Computed values

2H-SiC, +2% isotropic strain within the (0001) plane
functional: PBEsol on HSE06 bands + SOC
isotropically averaged electron mobility μ$_e$ at room temperature: 1339 cm²/Vs
electron mobility at room temperature averaged over directions in the strained plane: 1098 cm²/Vs
electron mobility μ$_⊥$ (perpendicular to the strained plane, T = 300 K): 1821 cm²/Vs
experimental value: unstrained SiC (6-layer polytype, P63mc): electron mobility 400 cm²/(V s) (300 K, handbook's upper value for pure samples)